First-principles data

Formula  Symmetry  measured  Theory  Remark  Result
orthorhombic CaBi₂O(BO₃)₂  Pnma  -  HSE  -  electronic dielectric constant 4.10; refractive index n 2.03; birefringence magnitude 0.144; reflectance in the transparent region below the gap 0.115; electronic part of the polarisability (α_el) 18.2 Å³ per formula unit
Ca2Bi2O5  P-1  -  r²SCAN  -  electronic dielectric constant 4.44; ionic dielectric constant 16.6; refractive index n 2.11; birefringence magnitude 0.125; reflectance in the transparent region below the gap 0.127; electronic part of the polarisability (α_el) 19.0 Å³ per formula unit
monoclinic AgSb₂O₆  C2/m  -  PBEsol+U  -  electronic dielectric constant 9.45; ionic dielectric constant 6.30; refractive index n 3.07; birefringence magnitude 1.067; reflectance in the transparent region below the gap 0.259; electronic part of the polarisability (α_el) 20.4 Å³ per formula unit
Cu8GeS6  Pmn21  -  HSE  -  electronic dielectric constant 8.14; refractive index n 2.85; birefringence magnitude 0.102; reflectance in the transparent region below the gap 0.231; electronic part of the polarisability (α_el) 39.9 Å³ per formula unit
La3VO5(OH)3  P21/m  -  HSE  -  electronic dielectric constant 3.66; refractive index n 1.91; birefringence magnitude 0.032; reflectance in the transparent region below the gap 0.098; electronic part of the polarisability (α_el) 21.1 Å³ per formula unit
monoclinic Ca₃SnSi₂O₉  P2₁/c  -  r²SCAN  -  electronic dielectric constant 3.06; ionic dielectric constant 6.41; refractive index n 1.75; birefringence magnitude 0.011; reflectance in the transparent region below the gap 0.074; electronic part of the polarisability (α_el) 18.7 Å³ per formula unit
tetragonal Ga₂MoO₆  P4₂/mnm  -  HSE  -  electronic dielectric constant 5.39; refractive index n 2.32; birefringence magnitude 0.145; reflectance in the transparent region below the gap 0.158; electronic part of the polarisability (α_el) 13.2 Å³ per formula unit
monoclinic FeNbO₄  C2/m  -  HSE  -  electronic dielectric constant 4.70; refractive index n 2.17; birefringence magnitude 0.093; reflectance in the transparent region below the gap 0.136; electronic part of the polarisability (α_el) 10.1 Å³ per formula unit
monoclinic BaNiN₃  C2/m  -  HSE  -  electronic dielectric constant 5.84; refractive index n 2.42; birefringence magnitude 1.136; reflectance in the transparent region below the gap 0.172; electronic part of the polarisability (α_el) 14.1 Å³ per formula unit
Cd3Zn2TeSe4  Imm2  -  r2SCAN and r2SCAN+rVV10  -  electronic dielectric constant 6.86; ionic dielectric constant 3.35; refractive index n 2.62; birefringence magnitude 0.049; reflectance in the transparent region below the gap 0.200; electronic part of the polarisability (α_el) 42.4 Å³ per formula unit
cubic Sr₄Al₆O₁₂Te  I4̄3m  -  r²SCAN  -  electronic dielectric constant 2.92; ionic dielectric constant 5.76; refractive index n 1.71; birefringence magnitude 0.000; reflectance in the transparent region below the gap 0.069; electronic part of the polarisability (α_el) 38.6 Å³ per formula unit
CsSn2(AsO4)3  R-3c  -  r²SCAN  has imaginary modes  electronic dielectric constant 3.06; refractive index n 1.75; birefringence magnitude 0.041; reflectance in the transparent region below the gap 0.074; electronic part of the polarisability (α_el) 27.1 Å³ per formula unit; highest polar LO phonon frequency 1002 cm-1
tetragonal MgCr₅S₈  I4̄m2  -  HSE  -  electronic dielectric constant 7.68; refractive index n 2.77; birefringence magnitude 0.022; reflectance in the transparent region below the gap 0.221; electronic part of the polarisability (α_el) 42.6 Å³ per formula unit
monoclinic Y₂CoF₈  C2/m  -  HSE  -  electronic dielectric constant 2.31; refractive index n 1.52; birefringence magnitude 0.047; reflectance in the transparent region below the gap 0.043; electronic part of the polarisability (α_el) 10.5 Å³ per formula unit
orthorhombic ZnFeAlO₄  Imma  -  r2SCAN+U and HSE06  -  electronic dielectric constant 3.94; ionic dielectric constant 7.55; refractive index n 1.99; birefringence magnitude 0.096; reflectance in the transparent region below the gap 0.109; electronic part of the polarisability (α_el) 8.35 Å³ per formula unit
monoclinic CaCuScSe₃  P2₁/m  -  r²SCAN  -  electronic dielectric constant 7.73; ionic dielectric constant 9.71; refractive index n 2.78; birefringence magnitude 0.327; reflectance in the transparent region below the gap 0.222; electronic part of the polarisability (α_el) 21.9 Å³ per formula unit
monoclinic LuNbO₄  P2/c  -  HSE  -  electronic dielectric constant 4.40; refractive index n 2.10; birefringence magnitude 0.073; reflectance in the transparent region below the gap 0.126; electronic part of the polarisability (α_el) 8.97 Å³ per formula unit
triclinic Ba₂Fe(BO₃)₂  P1̄  -  HSE  -  electronic dielectric constant 3.34; refractive index n 1.83; birefringence magnitude 0.110; reflectance in the transparent region below the gap 0.086; electronic part of the polarisability (α_el) 14.8 Å³ per formula unit
orthorhombic WO(PO₄)  Pna2₁  -  r2SCAN+U and HSE06  -  electronic dielectric constant 4.29; ionic dielectric constant 7.35; refractive index n 2.07; birefringence magnitude 0.375; reflectance in the transparent region below the gap 0.122; electronic part of the polarisability (α_el) 12.2 Å³ per formula unit
half-Heusler GdPtSb  -  -  HSE  -  electronic dielectric constant 16.1; refractive index n 4.01; birefringence magnitude 0.000; reflectance in the transparent region below the gap 0.361; electronic part of the polarisability (α_el) 14.5 Å³ per formula unit
monoclinic BaAgAuGeS₄  C2  -  r2SCAN and r2SCAN+rVV10  -  electronic dielectric constant 6.23; ionic dielectric constant 5.25; refractive index n 2.50; birefringence magnitude 0.232; reflectance in the transparent region below the gap 0.183; electronic part of the polarisability (α_el) 29.1 Å³ per formula unit
kermesite (Sb₂OS₂)  -  refractive index = 2.75 (kermesite, at 589 nm, anisotropic crystal)  HSE  -  electronic dielectric constant 7.44; refractive index n 2.73; birefringence magnitude 0.434; reflectance in the transparent region below the gap 0.215; electronic part of the polarisability (α_el) 18.1 Å³ per formula unit
tetragonal Sr₂GaTaO₆  I4/m  -  HSE  -  electronic dielectric constant 3.99; refractive index n 2.00; birefringence magnitude 0.008; reflectance in the transparent region below the gap 0.111; electronic part of the polarisability (α_el) 14.6 Å³ per formula unit
triclinic TaSeO₅  P1  -  r²SCAN  -  electronic dielectric constant 3.53; ionic dielectric constant 10.8; refractive index n 1.88; birefringence magnitude 0.082; reflectance in the transparent region below the gap 0.093; electronic part of the polarisability (α_el) 11.8 Å³ per formula unit
monoclinic TlFeS₂  C2/m  -  HSE  -  electronic dielectric constant 6.74; refractive index n 2.60; birefringence magnitude 0.376; reflectance in the transparent region below the gap 0.197; electronic part of the polarisability (α_el) 15.4 Å³ per formula unit
Y2Hf2O5S2  I4/mmm  -  HSE  -  electronic dielectric constant 4.56; refractive index n 2.14; birefringence magnitude 0.059; reflectance in the transparent region below the gap 0.131; electronic part of the polarisability (α_el) 23.5 Å³ per formula unit
triclinic GdMoO₄Br  P1̄  -  HSE  -  electronic dielectric constant 3.64; refractive index n 1.91; birefringence magnitude 0.119; reflectance in the transparent region below the gap 0.097; electronic part of the polarisability (α_el) 14.1 Å³ per formula unit
pyrochlore Y₂Ti₂O₇  -  refractive index = 2.34 (quoted bulk value)  r²SCAN  -  electronic dielectric constant 5.38; ionic dielectric constant 213; refractive index n 2.32; birefringence magnitude 0.000; reflectance in the transparent region below the gap 0.158; electronic part of the polarisability (α_el) 18.2 Å³ per formula unit
trigonal SrZn₂P₂  P3̄m1  -  HSE  -  electronic dielectric constant 8.91; refractive index n 2.99; birefringence magnitude 0.060; reflectance in the transparent region below the gap 0.248; electronic part of the polarisability (α_el) 17.7 Å³ per formula unit
monoclinic CsTiP₂O₇  P2₁/c  -  HSE  -  electronic dielectric constant 2.75; refractive index n 1.66; birefringence magnitude 0.046; reflectance in the transparent region below the gap 0.061; electronic part of the polarisability (α_el) 14.3 Å³ per formula unit
rhombohedral CaTi(SO₄)₃  R3c  -  r²SCAN  -  electronic dielectric constant 2.95; ionic dielectric constant 9.72; refractive index n 1.72; birefringence magnitude 0.010; reflectance in the transparent region below the gap 0.070; electronic part of the polarisability (α_el) 23.4 Å³ per formula unit
monoclinic V₂O₅  Cc  V2O5 (Pmmn): electronic permittivity = 4, refractive index = 2.42  HSE  -  electronic dielectric constant 4.65; refractive index n 2.16; birefringence magnitude 0.349; reflectance in the transparent region below the gap 0.134; electronic part of the polarisability (α_el) 12.3 Å³ per formula unit